Electronic dielectric constant, by material and method

α-cristobalite SiO2 (P41212)
- lab: 2.2 (along c)
- lab: 2.211 (in the basal plane)
- lab: 2.21 (in the basal plane)
- calculated, HSE06: 2.17
- calculated, PBE: 2.22
- calculated, r2SCAN: 2.2
- calculated, PBEsol: 2.253
- calculated, HSE06, on the structure from r²SCAN+rVV10: 2.24
- calculated, LDA: 2.271
- calculated, PBE+D3(BJ): 2.245
- calculated, r²SCAN shifted to the HSE06 gap: 2.16

B1 NaBr
- lab: 2.6 (table mostly at 300 K)
- calculated, PBEsol: 2.938
- calculated, r²SCAN+rVV10: 2.75
- calculated, LDA: 3.06
- calculated, r2SCAN: 2.72
- calculated, HSE06: 2.69
- calculated, r²SCANh: 2.68
- calculated, r²SCAN+rVV10 with independent particles and G0W0's gap, on the r²SCAN+rVV10 structure: 2.58
- calculated, PBE0: 2.69

InI (Cmcm)
- lab: 7.7
- calculated, PBE+D3: 10
- calculated, HSEsol: 9.17
- calculated, r²SCAN+rVV10 shifted to the HSE06 gap: 8.94
- calculated, PBEsol: 11.18
- calculated, r²SCAN and r²SCAN+rVV10: 9.1
- calculated, r2SCAN: 8.2
- calculated, HSE06: 7.53
- calculated, PBE: 8.34

orthorhombic CaTiO3 (Pnma)
- lab: 6 (from n squared)
- calculated, r²SCANh: 5.23
- calculated, r2SCAN: 5.64
- calculated, HSE06: 5.01
- calculated, PBE0: 4.97
- calculated, r²SCAN shifted to the HSE06 gap: 4.98
- calculated, r²SCAN with independent particles and HSE06's gap: 4.98
- calculated, r²SCAN, on the structure from r²SCAN: 5.64
- calculated, PBEsol: 6.285

Bi2O2Se (I4/mmm)
- lab: 13.3 (single crystal, in the basal plane, infrared reflectivity fit)
- calculated, r²SCANh: 10.3
- calculated, r²SCAN+D3: 10.9
- calculated, r2SCAN: 10.96
- calculated, PBEsol: 12.9
- calculated, PBE: 12.7
- calculated, LDA: 12.9
- calculated, RPBE: 12.5
- calculated, HSE06: 10.4

rock-salt RbBr (Fm-3m)
- lab: 2.34
- lab: 2.33
- lab: 2.3 (NaCl type, infrared reflectivity oscillator fit)
- calculated, BLYP: 2.38
- calculated, PBE0: 2.36
- calculated, revPBE+D3: 2.45
- calculated, HSE06: 2.36
- calculated, PBE: 2.46
- calculated, LDA: 2.73
- calculated, r2SCAN: 2.41
- calculated, PBEsol: 2.589

2H-MoSe2 (P63/mmc)
- lab: 17.1 (2H, in the basal plane, infrared reflectivity)
- calculated, r²SCANh: 11.6
- calculated, HSE06: 12.5
- calculated, HSE06+D3: 13.3
- calculated, PBE: 11
- calculated, LDA: 14.1
- calculated, r2SCAN: 12.89
- calculated, PBE0: 10.5
- calculated, PBEsol: 13.4

parascandolaite (KMgF3)
- lab: 1.85 (single crystal, infrared reflectivity at room temperature)
- calculated, RPBE: 2.02
- calculated, HSEsol: 2.01
- calculated, HSE06+D3: 2
- calculated, PBE0: 1.98
- calculated, LDA: 2.16
- calculated, HSE06: 1.98
- calculated, r²SCANh: 2
- calculated, PBEsol: 2.116

alpha-quartz-type AlPO4
- lab: 2.32 (in the basal plane, optical value quoted from Weber's handbook)
- lab: 2.35 (along c, optical value quoted from Weber's handbook)
- calculated, PBEsol: 2.408
- calculated, r2SCAN: 2.32
- calculated, HSE06: 2.28
- calculated, HSE06, on the structure from r²SCAN+rVV10: 2.32
- calculated, r²SCAN shifted to the HSE06 gap: 2.29
- calculated, LDA: 2.468

sphalerite (ZnS)
- lab: 5.2 (sphalerite)
- lab: 5.07 (zincblende)
- lab: 5.13
- calculated, PBEsol: 6.067
- calculated, PBE+D2: 5.968
- calculated, LDA: 6.16
- calculated, PBE0: 5.11
- calculated, PBE: 5.928
- calculated, r²SCAN with independent particles and HSE06's gap, on the r²SCAN structure: 5.22
- calculated, HSE06: 5.13
- calculated, r2SCAN: 5.43

BiTeI (P3m1)
- lab: 19 (in the basal plane)
- calculated, r²SCAN+rVV10 with independent particles and r²SCAN+rVV10's gap: 11.94
- calculated, PBEsol: 12.4
- calculated, PBE: 9.37
- calculated, HSE06+D3: 11.8
- calculated, LDA: 14.4
- calculated, r2SCAN: 10.47
- calculated, PBE0: 8.68
- calculated, HSE06: 8.79

chalcopyrite CuAlSe2 (I-42d)
- lab: 6.3 (298 K, from refractive index squared)
- calculated, HSE06: 6.34
- calculated, r²SCAN with independent particles and HSE06's gap: 6.27
- calculated, B3LYP: 6.17
- calculated, r²SCAN shifted to the HSE06 gap: 6.37
- calculated, r2SCAN: 6.95

ZnCr2Se4 (Fd-3m)
- lab: 8 (cubic normal spinel, single crystal, 295 K, Lorentz fit of infrared reflectivity up to 5000 cm-1)
- lab: 7.8 (antiferromagnetic distorted spinel, single crystal, Lorentz fit of infrared reflectivity up to 5000 cm-1)
- calculated, r²SCAN shifted to the HSE06 gap: 9
- calculated, HSE06: 8.84
- calculated, r²SCAN and HSE06: 8.84
- calculated, PBE+U: 11.73

wurtzite AlN (P63mc)
- lab: 4.6
- calculated, HSE06: 4.14
- calculated, LDA: 4.476
- calculated, PBE: 4.542
- calculated, revPBE+D3: 4.48
- calculated, r²SCAN, on the r²SCAN+D4 structure: 4.19
- calculated, r2SCAN: 4.2
- calculated, PBEsol: 4.564
- calculated, PBE0: 4.13

α-TeO2 (P41212)
- lab: 5.38 (alpha, tetragonal paratellurite, single crystal, along c, 300 K, FT-IR reflectance)
- calculated, PBE: 5.51
- calculated, r²SCAN+D3: 5.13
- calculated, PBE0: 4.54
- calculated, r²SCAN0: 4.37
- calculated, r²SCAN+D3(BJ)-ATM: 5.008
- calculated, LDA: 5.475
- calculated, r2SCAN: 5.01
- calculated, HSE06+D3: 4.84

SrBi2Ta2O9 (Cmc21)
- lab: 5.3
- calculated, r²SCAN and r²SCAN+rVV10: 4.52
- calculated, r²SCAN+rVV10 and r²SCAN: 4.52
- calculated, HSE06: 4.24
- calculated, r²SCAN+rVV10 shifted to the HSE06 gap: 4.28